Compound, Space group, Case, Method, Remark, Calculated Eg [eV], lab value
orthorhombic perovskite SrZrO3, "Pnma, #62", based on the r2SCAN crystal structure, HISS, -, 6.16, -
monoclinic Tl2SnS3, "C2/m, #12", geometry from r2SCAN plus rVV10 nonlocal correlation, CAM-B3LYP, -, 3.87, band gap = 1.44 eV (indirect)
hexagonal Mn2Mo3O8, "P63mc, #186", r2SCAN+U relaxed structure, B3LYP, -, 2.90, -
orthorhombic LuFeO3, "Pnma, #62", -, B3LYP, -, 3.57, "optical gap = 2.06 eV (taking the gap as direct, at an unstated temperature, from a Tauc plot of absorbance, on a powder)"
beryllonite (NaBePO4), P21/c, -, HSE06+D3, -, 7.87, -
Na2Mg(CO3)2, R-3, -, r²SCAN0, -, 7.94, -
vacancy-ordered double perovskite Cs2TeI6, -, -, HSE06+D3, -, 1.70, optical gap = 1.59 eV (UV-vis reflectance)
B1 CaS, -, based on the r2SCAN crystal structure, G₀W₀@r²SCAN, -, 4.45, "band gap = 4.43 eV (NaCl type, single crystal, 2 K, indirect, X conduction band to Γ valence band)"
chalcostibite CuSbS2, "Pnma, #62", -, GGA-PBE, -, 0.77, band gap = 1.5 eV (approximate)
orthorhombic BaFeF4, "Cmc21, #36", -, HSE, -, 3.92, -
hexagonal Pr2O3, -, -, r²SCANh, 4f levels left out, 4.98, "band gap = 3.9 eV (single crystal, optical absorption edge)"
Th3P4-type Nd3Te4, -, geometry from r2SCAN plus rVV10 nonlocal correlation, HISS, 4f levels left out, 0.00, -
rock-salt BaTe, "Fm-3m, #225", -, B3LYP, -, 2.91, -
monoclinic MnSiO3, "P21/c, #14", -, r²SCAN+rVV10, -, 2.59, -
cubic Li2O, "Fm-3m, #225", -, PBE0, -, 7.39, band gap = 8.0 eV
defect chalcopyrite HgIn2Te4, "I-4, #82", geometry from r2SCAN plus rVV10 nonlocal correlation, DD-RSH-CAM with spin-orbit coupling, -, 1.19, "band gap = 0.86 eV (defect chalcopyrite, 298 K, structure assignment uncertain)"
monoclinic Na7Co2O6, "C2/c, #15", -, HSEsol, -, 1.76, -
orthorhombic Ba3Dy2P4S16, "Pbcn, #60", -, optB86b-vdW, 4f levels left out, 2.25, -
Cu3N, Pm-3m, -, B3LYP, -, 1.71, band gap = 1.75 eV
monoclinic NiPS3, "C2/m, #12", -, HSE06+D3, D3 may have made this false, 2.94, band gap = 1.6 eV
GaSb-I, -, -, vdW-DF2, -, 0.00, band gap = 0.68 eV (300 K)
chalcopyrite ZnSiP2, "I-42d, #122", -, LAK, -, 2.01, band gap = 2.1 eV (chalcopyrite)
orthorhombic La2ZrS5, "Pnma, #62", -, B3LYP, -, 2.41, -
alpha-Bi2O3, -, -, "HSE06, corrected for spin-orbit coupling", -, 3.27, band gap = 2.8 eV (approximate)
kosmochlor (NaCrSi2O6), -, -, r²SCAN0, -, 6.47, -
CsCl-type CsBr, Pm-3m, -, B3LYP, -, 5.58, "band gap = 7.3 eV (CsCl type, mostly low-temperature values)"
monoclinic AuCl3, "P21/c, #14", -, r²SCAN+D4, -, 1.43, -
L21 Ru2TiSn, -, -, HSE06+D3, -, 0.68, -
diamond (C), -, based on the r2SCAN crystal structure, LAK, -, 4.74, band gap = 5.47 eV (diamond II)
rutile TiO2, -, -, HSE, -, 3.44, "band gap = 3.0 eV (rutile, bulk)"
antifluorite K2Se, -, -, PBE0, -, 3.66, -
tetragonal CdSiP2, "I-42d, #122", -, LDA, -, 1.20, "band gap = 2.2 eV (chalcopyrite, 0 K)"